Calculated properties

PET-OMat-S (machine-learned potential) predicts that Zr2CdC (P63/mmc) has a G_VRH of 52.98 GPa, an E_Hill of 134.6 GPa, a single-crystal elastic constant C11 of 211.4 GPa, a single-crystal elastic constant C12 of 60.98 GPa, a single-crystal elastic constant C13 of 45.21 GPa and a single-crystal elastic constant C33 of 163.3 GPa.
PBEsol gives Ni2PdCuSn4 (P-3m1, trigonal) a single-crystal elastic constant C33 of 177.6 GPa, a single-crystal elastic constant C44 of 74.83 GPa, an isotropic Poisson ratio (VRH) of 0.326, a longitudinal sound velocity vl (polycrystalline) of 4.508 km s⁻¹, a transverse sound velocity vt of the polycrystalline aggregate of 2.291 km s⁻¹ and a ΘD (elastic) of 292.7 K.
MS1 predicts that TiPt6Ge6 (P6/mmm, hexagonal) has a net spin moment of 0.09 μB/atom.
HSE06 gives GaAl7P2As6 (Pm, monoclinic) ((100) biaxial strain, ε = -1%) a theoretical electronic band gap of 2.02 eV.
HSE06 predicts that MnFe8Co3Ni4 (P4mm, tetragonal) has a density of states within about 0.4 eV of the Fermi energy of 0.453 states/eV per atom, a spin polarization P close to the Fermi level of -57.92 % and a largest on-site spin moment of 3.435 Bohr magnetons.
rSCAN gives CaCu3SiGe3O12 (R-3, rhombohedral) (remark: doubtful: it includes the strain energy of another functional's geometry) a ΔHf of -1.84 eV atom⁻¹.
CAM-B3LYP gives C3H12BN (R3m, rhombohedral) a theoretical minimum direct band gap of 11.32 eV.
MACE-MPA-0 (machine-learned potential) predicts that Ru2Ni4CoCu (C222, orthorhombic) has a G_VRH of 102.9 GPa, an E_Hill of 266.5 GPa, an isotropic Poisson ratio (VRH) of 0.295, a longitudinal sound velocity vl (polycrystalline) of 6.027 km s⁻¹, a transverse sound velocity vt of the polycrystalline aggregate of 3.247 km s⁻¹ and a ΘD (elastic) of 472.7 K.
DD-PBE0 gives CdPb4Se5 (I4/mmm) (+2% biaxial strain in the (110) plane, other dimensions held) a theoretical electronic band gap of 0.73 eV.
r²SCAN predicts that Mg2SnS4 (P-3m1, trigonal) has an electron effective mass of 0.29 m_e.
PET-OMat-S+D3(BJ) (machine-learned potential) gives InGeS3 (C2/m, monoclinic) (P = 1.5 GPa) a cell volume per atom of 21.5 Å^3/atom.
r²SCAN gives Cs2PbHgCl6 (Fm-3m, cubic) (uniaxial strain ε = -1.2% along [111]) a cell volume per atom of 33.0 Å^3/atom.
LDA gives TlPS3 (Immm, orthorhombic) (remark: doubtful: it relaxed to a cell whose proportions differ from the given one's by over 8%) a cell volume per atom of 21.9 Å^3/atom. In the lab, TlPS3 (Immm) shows a volume of 24.65 Å³/atom (diffraction).
PET-OMat-S (machine-learned potential) predicts that RhMn3Ag2 (Pm, monoclinic) (remark: doubtful) has a minimum optical phonon frequency ω_min at the Γ point (imaginary modes negative) of 66.89 cm⁻¹.
r²SCAN predicts that CuZr (Cm, monoclinic) (uniaxial strain ε = -1.5% along [001]) has a cell volume per atom of 17.3 Å^3/atom.
r²SCAN predicts that Cu2CdGeS2Te2 (P1, triclinic) has a mass density of 5.452 g/cm³, an avg. NN distance rNN of 2.405 angstrom, a length of lattice vector a of 7.019 angstrom, a lattice parameter b of 7.038 angstrom and a c-axis lattice parameter of 8.175 angstrom.
r²SCAN gives Fe2P-type Pt2Ge a B0 of 191 GPa.
PBEsol gives MnCrIr2 (P2/m, monoclinic) a ⟨dNN⟩ (Mn site, 12-fold coordination) of 2.588 angstrom.
rVV10 predicts that C26H18Se2 (P-1, triclinic) (P = 4 GPa) has a cell volume per atom of 8.8 Å^3/atom. Experimentally, C26H18Se2 (P-1) at ambient pressure has a volume of 11.06 Å³/atom (292 K, diffraction).
vdW-DF-C09 predicts that BaIr2Ga5 (Immm, orthorhombic) ([001]–[100] shear strain: +3%) has a density of states within about 0.2 eV of the Fermi energy of 0.418 states/eV per atom.
PBEsol+U gives FeNiF6 (R-3, rhombohedral) a net spin moment of 0.75 μB/atom.
LDA+U predicts that PbRhF6 (R-3m, rhombohedral) (remark: doubtful: the smearing may have much effect on the result) has a density of states within about 0.2 eV of the Fermi energy of 0.775 states/eV per atom, a spin polarization P close to the Fermi level of -83.24 % and a largest on-site spin moment of 0.614 Bohr magnetons.
LDA+U gives MgTiO3 (P4mm, tetragonal) a theoretical minimum direct band gap of 3.756 eV. In the lab, MgTiO3 (geikielite, R-3) shows a band gap of 3.7 eV.
PBEsol gives V6Cu3Ag (Amm2) a cell volume per atom of 13.0 Å^3/atom.
PBEsol+DMFT gives CrRh2S4 (Fd-3m, cubic) a long-time d-shell moment in the paramagnet (maximum over sites) of 3.965 Bohr magnetons and a largest instantaneous d-electron local moment of 4.107 Bohr magnetons.
revTPSS predicts that CaY3In8 (R3m, rhombohedral) has a density of states within about 0.4 eV of the Fermi energy of 0.556 states/eV per atom.
MACE-MPA-0 (machine-learned potential) predicts that NbIr (P2/m, monoclinic) has a cell volume per atom of 16.2 Å^3/atom. In the lab, NbIr (P4/mmm) shows a volume of 15.66 Å³/atom (diffraction).
PBEsol gives NiAuSn (I4/mmm) a ΔHf of -0.16 eV atom⁻¹.
PBE0 gives AlBN2 (P3m1, trigonal) ((0001) biaxial strain, ε = +0.75%) a theoretical electronic band gap of 6.34 eV.
MACE-MPA-0 (machine-learned potential) gives CrV2CN2 (Fmmm, orthorhombic) ((001) biaxial strain, ε = -0.5%) a strain energy per atom of 0.902 meV atom⁻¹ and an avg. in-plane stress (+ = tension) of -3.392 GPa.
r²SCAN gives Ba2Ag2Zn4GaPb (C2) (-2.4% uniaxial strain along [010]) a longest Ga bond length in the first coordination shell of 2.625 angstrom and a mean transverse strain ε_trans of 0.857 %.
PET-OMAD-S (machine-learned potential) gives Pt2Ge2TeSe (P2_1, monoclinic) (uniaxial strain ε = +1% along [010]) a cell volume per atom of 19.5 Å^3/atom.